{"compound": "CoGa5Hf", "space_group": "#123", "method": "r²SCAN+rVV10", "DOS within ~0.2 eV of EF [states/eV per atom]": 0.324}
{"compound": "AuHfPtZn", "space_group": "#216", "method": "HISS+SOC", "V/N [Å3/atom]": 17}
{"compound": "CuPtSrZn", "space_group": "#160", "method": "HSEsol", "DOS within ~0.2 eV of EF [states/eV per atom]": 0.347, "mean Fermi velocity ⟨vF⟩ [10⁵ m/s]": 6.943}
{"compound": "AlIr2YZr", "space_group": "#119", "system": "+1.2% [001] uniaxial strain", "method": "r2SCAN", "a [Å]": 4.110, "unit cell dimension c [Å]": 11.79, "ρ [g cm⁻³]": 9.859, "average nearest-neighbour interatomic distance [Å]": 2.733, "shortest Al nearest-neighbour distance [Å]": 2.633, "longest Al–X distance (X = first-shell neighbor) [Å]": 2.906}
{"compound": "YAgO2", "space_group": "P63/mmc", "system": "at 8 GPa", "method": "r2SCAN", "average high-frequency dielectric constant": 4.741, "zero-frequency electronic refractive index (directional average)": 2.177, "signed birefringence (nε − nω)": -0.086}
{"compound": "Pt2SSe5Ta", "space_group": "#156", "system": "at 2 gigapascals", "method": "r²SCAN+D3(BJ)", "V/N [Å3/atom]": 20}
{"compound": "CuGaIrMg", "space_group": "#216", "method": "HSE06", "V/N [Å3/atom]": 14}
{"compound": "Ga4La2LuZr3", "space_group": "#21", "method": "r2SCAN", "DOS within ~0.4 eV of EF [states/eV per atom]": 0.996, "polycrystalline shear modulus in the Voigt-Reuss-Hill approximation [GPa]": 36.71, "E_Hill [GPa]": 94.59, "highest Gamma-point phonon wavenumber of the calculated cell [cm-1]": 217.9, "energy relative to the composition-weighted average of LaLu2Ga2 and LaZr2Ga2 in their I4/mmm forms [meV atom⁻¹]": 17.02, "Poisson's ratio from the Hill-averaged bulk and shear moduli": 0.288}
{"compound": "ZnO", "space_group": "F-43m", "method": "r²SCAN+rVV10", "V/N [Å3/atom]": 12, "observed": "ZnO (P63mc): volume 11.90 Å³/atom (293 K, diffraction)"}
{"compound": "Cd7S2Se2Te3", "space_group": "#160", "system": "same cell size and shape as Hg7S2Se2Te3", "method": "PBEsol", "lowest zone-centre optic mode frequency (negative when imaginary) [cm-1]": 17.38}
{"compound": "O2Sc2Te", "space_group": "#164", "method": "PBEsol", "a [Å]": 3.611, "unit cell dimension c [Å]": 6.844, "ρ [g cm⁻³]": 5.360, "average nearest-neighbour interatomic distance [Å]": 2.284}
{"compound": "Mg3STe2", "space_group": "#44", "method": "PET-OMAD-S (machine-learned potential)", "lowest zone-centre optic mode frequency (negative when imaginary) [cm-1]": 48.74}
{"compound": "zinc telluride (ZnTe)", "system": "(001)-plane biaxial strain: -1.5%", "method": "r2SCAN", "V/N [Å3/atom]": 28, "observed": "unstrained ZnTe (F-43m): volume 28.22 Å³/atom (diffraction)"}
{"compound": "Cd3HgTe4", "space_group": "#160", "method": "evGW0@r²SCAN", "calculated band gap Eg [eV]": 0.9, "observed": "Cd0.75Hg0.25Te (alloy, F-43m): optical gap 1.03 eV (film, electrodeposited, annealed at 300 C, optical absorption)"}
{"compound": "COTi8", "space_group": "#225", "method": "PBEsol", "vL (polycrystal) [km/s]": 7.557, "transverse acoustic velocity vT in polycrystalline form [km/s]": 4.214, "Debye characteristic temperature from elastic data [K]": 576.4}
{"compound": "PtCoO2", "space_group": "R-3m", "system": "+1.2% biaxial strain in the (0001) plane", "method": "PBEsol", "remark": "without LO-TO splitting", "highest Γ-point phonon frequency [cm-1]": 709, "observed": "unstrained PtCoO2 (delafossite, R-3m): highest zone-centre phonon 728 cm⁻¹ (A1g, highest of Raman-active modes only, Raman scattering)"}
{"compound": "CdMgS5Zn3", "space_group": "#160", "system": "(0001)-plane biaxial strain: -1%", "method": "HSE06", "calculated lowest direct band-gap energy E_dir [eV]": 2.889}
{"compound": "BCu2GaO4", "space_group": "#82", "method": "PBEsol", "V/N [Å3/atom]": 10}
{"compound": "AgAuHf8Rh2", "space_group": "#139", "system": "biaxially strained by -3% in the (110) plane, cell otherwise fixed", "method": "LDA", "DOS within ~0.4 eV of EF [states/eV per atom]": 0.590}
{"compound": "Si2C3", "space_group": "C2/m", "method": "rev-vdW-DF2", "calculated band gap Eg [eV]": 1.3}
{"compound": "AuCaSbSr", "space_group": "#216", "method": "N12", "remark": "doubtful: the gap is so narrow that the bands may be inverted", "me* [m_e]": 0.13}
{"compound": "MgSe2Te2Zn3", "space_group": "#5", "method": "PBEsol+D3(BJ)", "remark": "doubtful: it includes the strain energy of another functional's geometry", "energy relative to the composition-weighted average of Zn2SeTe and Mg2SeTe in their I-42d forms [meV atom⁻¹]": 9.448}
{"compound": "GaLaSe2", "space_group": "#4", "method": "PBE0", "remark": "without LO-TO splitting", "highest Γ-point phonon frequency [cm-1]": 232}
{"compound": "Cu2LaPt", "space_group": "#160", "method": "HSEsol", "calculated band gap Eg [eV]": 0.0}